Computed values

Task: estimate the GFN1-xTB (tight binding) result for InGa6P7 (space group R3m) (at 6 GPa).
Answer: volume 21.2 Å3/atom

Q: What does PBEsol give for Al₂CaSi₂O₈ (space group P3̄)?
A: The volume is 12.9 Å3/atom.
When Al2CaSi2O8 (P-1) is measured, the volume is 12.87 Å³/atom (diffraction).

Q: What does PBEsol give for HfNbCSn (space group P63mc) (remark: without LO-TO splitting)?
A: The highest-frequency Γ mode without LO–TO splitting is 621 cm-1.

Task: estimate the LDA result for CdNaPTe₄ (space group I4̄).
Answer: ΔHf -0.12 eV/atom

Task: estimate the MACE-MPA-0 (machine-learned potential) result for Ir₂La (space group Fd3̄m) (with the lattice vectors of NdIr₂).
Answer: lowest zone-center optical phonon frequency (negative if imaginary) 77.08 cm-1

Task: estimate the HSE06 result for ScLaO₃ (space group P6̄m2) (with the lattice vectors of LaYO₃).
Answer: calculated bandgap energy 2.84 eV
As measured, unstrained ScLaO3 (Pnma) has a band gap of 6.0 eV (onset of optical conductivity).

Q: What does PBEsol give for GaIn₂Na₃O₆ (space group P3̄1m)?
A: The volume is 12.0 Å3/atom.

Task: estimate the PBEsol result for Al₂PSb (space group R3m) (ε_biax = +2.4% in the (0001) plane).
Answer: calculated Eg^dir 0.295 eV

Task: estimate the HSEsol result for In₂NP (space group P3m1) (ε_biax = +0.75% in the (0001) plane).
Answer: calculated bandgap energy 0.00 eV

Q: What does HSE06 give for CuLaO₃ (space group R3̄c) (+2.4% [0001] uniaxial strain, lateral dimensions fixed)?
A: The mean density of states in a window of roughly ±0.2 eV centred on EF is 0.204 states/eV per atom.

Q: What does PBEsol give for GaNiPd₂ (space group P4/mmm)?
A: The lowest zone-center optical phonon frequency (negative if imaginary) is 107.6 cm-1.

Q: What does PBEsol give for AlGaZr₆ (space group P6̄m2)?
A: The lowest zone-center optical phonon frequency (negative if imaginary) is 83.13 cm-1, the ρph(300 K) in the ab plane is 86.80 μΩ·cm, the c-axis electron-phonon resistivity at 300 K is 40.74 μΩ·cm, the λe-ph is 0.627 and the mean free path of electrons at 300 K is 6.167 nm.

Task: estimate the r²SCAN result for Ru₂ZrHfAs₂ (space group P4̄m2) (remark: without LO-TO splitting).
Answer: highest-frequency Γ mode without LO–TO splitting 220 cm-1

Q: What does PBEsol give for AuCs₄Br₃ (space group Cmmm)?
A: The volume is 46.2 Å3/atom.

Task: estimate the PBEsol result for Rb2CaThO4 (space group P2/m) (+2.4% biaxial strain in the (010) plane).
Answer: strain energy 8.658 meV atom⁻¹ and average in-plane stress (σxx + σyy)/2 (tensile > 0) 3.084 GPa

Q: What does PET-OMat-S+D3(BJ) (machine-learned potential) give for PbZr₂GeS₆Se₂ (space group Cm) (at 3 GPa) (remark: without LO-TO splitting)?
A: The highest-frequency Γ mode without LO–TO splitting is 506 cm-1.

Q: What does r²SCAN give for Ca3SnSe4 (space group P4/mmm) (-0.8% biaxial strain in the (001) plane)?
A: The volume is 26.2 Å3/atom.

Q: What does PBEsol+DMFT give for Sr2ZrTiN4 (space group P4mm)?
A: The largest long-lived d-shell local moment in the paramagnetic state is 0.029 Bohr magnetons and the largest unscreened (instantaneous) d-shell local moment is 1.357 Bohr magnetons.

Q: What does PET-MAD-S 1.6+D3(BJ) (machine-learned potential) give for Cd5MgSe3Te3 (space group P3m1)?
A: The lowest zone-center optical phonon frequency (negative if imaginary) is 11.22 cm-1, the lattice thermal conductivity (κxx + κyy + κzz)/3 at 300 K is 2.825 W/(m K), the lattice thermal conductivity perpendicular to the c axis at 300 K is 2.934 W/(m K), the κph ∥ c at 300 K is 2.607 W/(m K) and the orientation-averaged phonon thermal conductivity at 300 K for isotopically pure material is 2.872 W/(m K).

Q: What does PBEsol give for GaNaFr₂F₆ (space group Fm3̄m)?
A: The calculated Eg^dir is 5.607 eV.

Task: estimate the HSE06 result for AuScO₂ (space group R3̄m) (ε_biax = +3% in the (0001) plane).
Answer: calculated Eg^dir 3.122 eV

Task: estimate the PBEsol result for Rh₆VW (space group P6̄m2) (remark: without LO-TO splitting).
Answer: highest-frequency Γ mode without LO–TO splitting 264 cm-1

Task: estimate the vdW-DF result for LiCuGa2Se4 (space group I-4) (-0.75% uniaxial strain along [110]).
Answer: volume 24.9 Å3/atom

Q: What does r²SCAN give for SrGe₄Se₅ (space group Immm)?
A: The ΔHf is -0.53 eV/atom.